Calculated properties

F6 Li1 V1 [C2/m] (-2.4% uniaxial strain along [001]) was studied in PBEsol, where its orientationally averaged electronic relative permittivity ε_r,∞ equals 2.462 and its direction-averaged n(0) equals 1.569. Within HSE03, Co1 Nb2 Ni3 [R-3m] is found to have a frequency of the lowest Γ-point optical mode (negative values denote imaginary frequencies) of 22.63 cm-1. Within PBEsol, pyrite-type SiO2 is found to have a modulus of rigidity (Hill average) of 227.6 GPa, a modulus of elasticity (Hill average) of 555.3 GPa, an elastic stiffness coefficient c11 of 659.3 GPa, an elastic stiffness coefficient c12 of 166.3 GPa and an elastic stiffness coefficient c44 of 215.8 GPa. When SiO2 (amorphous, fused quartz) is measured, the shear modulus is 31 GPa (293 K). When SiO2 (amorphous, vitreous) is measured, the Young's modulus is 73 GPa (298 K). Within AM05, Br1 Ca2 Sb1 [P4/mmm] is found to have a modulus of rigidity (Hill average) of 22.75 GPa, a modulus of elasticity (Hill average) of 56.28 GPa, an elastic stiffness coefficient c11 of 58.81 GPa, an elastic stiffness coefficient c12 of 29.42 GPa, an elastic stiffness coefficient c13 of 8.56 GPa and an elastic stiffness coefficient c33 of 114.0 GPa. Within PET-OMAD-S (machine-learned potential), Ag2 S2 Te2 Ti1 Zn1 [Fmm2] (remark: without LO-TO splitting) is found to have a highest phonon wavenumber at q = 0 (without LO–TO splitting) of 392 cm-1. MgCd3Rh4Ge2 [Cm] was studied in r2SCAN, where its average nearest-neighbor distance around Mg (CN = 6) equals 2.851 angstrom and its average nearest-neighbor distance around Cd (CN = 6) equals 2.852 angstrom. Pt (+3% uniaxial strain along [001]) was studied in WC, where its density of electronic states g(E) within roughly 0.2 eV on either side of the Fermi level equals 1.826 states/eV per atom, its mean magnitude of the group velocity on the Fermi surface equals 4.188 10⁵ m/s, its isotropically averaged Drude plasma energy equals 8.732 eV, its ω_p (basal plane) equals 8.769 eV, its Drude plasma energy ħω_p along the c axis equals 8.657 eV and its direction-averaged ρλ equals 3.555 10⁻¹⁶ Ω m². In the lab, unstrained Pt (Fm-3m) shows a plasma energy of 5.1 eV and a plasma energy of 5.15 eV (Drude fit by eye to infrared optical constants). In the lab, unstrained Pt (fcc, Fm-3m) shows a plasma energy of 5.15 eV (optical). CdZn3Te2S2 [Amm2] was studied in mTASK, where its harmonic mean of the directional hole effective masses equals 0.388 m_0. Within PBEsol, F3 N1 Sr3 [Pm-3m] is found to have a harmonic mean of the directional hole effective masses of 0.518 m_0, a modulus of rigidity (Hill average) of 41.95 GPa, a modulus of elasticity (Hill average) of 103.5 GPa, an elastic stiffness coefficient c11 of 142.9 GPa and an elastic stiffness coefficient c12 of 25.71 GPa. Ce1 Co1 Ge3 [I4mm] (-0.5% uniaxial strain along [100]) was studied in r2SCAN, where its atomic volume equals 18 Å^3/atom. In experiments on unstrained Ce1 Co1 Ge3 (I4mm), the volume is 18.34 Å³/atom (diffraction). Ag1 Cl2 Li1 [I-42d] was studied in PBE0, where its calculated band-gap energy equals 4.8 eV. Ac1 Cs2 La1 S4 [P2/m] was studied in rev-vdW-DF2, where its ΔE_f equals -2.0 eV atom⁻¹. Within HSE06, As1 La1 Pd1 [F-43m] is found to have an average electron effective mass of 0.43 m_0. Within r2SCAN, Ba1 Ca1 Mg1 [I4mm] is found to have a density of electronic states g(E) within roughly 0.2 eV on either side of the Fermi level of 1.045 states/eV per atom, a mean magnitude of the group velocity on the Fermi surface of 3.404 10⁵ m/s, an isotropically averaged Drude plasma energy of 3.138 eV, an ω_p (basal plane) of 3.170 eV, a Drude plasma energy ħω_p along the c axis of 3.074 eV and a direction-averaged ρλ of 21.75 10⁻¹⁶ Ω m². Ag1 Al6 Ir1 Ti1 [P4mm] was studied in r2SCAN, where its ΔE_f equals -0.2 eV atom⁻¹. Within PET-MAD-S 1.6 (machine-learned potential), Ga1 Mo1 Ta2 [P4/mmm] is found to have a bulk modulus B_0 of 166 GPa.